gehlenite (Ca2Al2SiO7): calculated and measured properties

Volume
- calculated, r2SCAN meta-GGA: 12.34 Å³/atom
- expt.: 12.57 Å³/atom (diffraction)

Static dielectric constant
- calculated, r2SCAN meta-GGA: 8.79
- expt.: 8.2 (gehlenite, 298 K, at 1 MHz)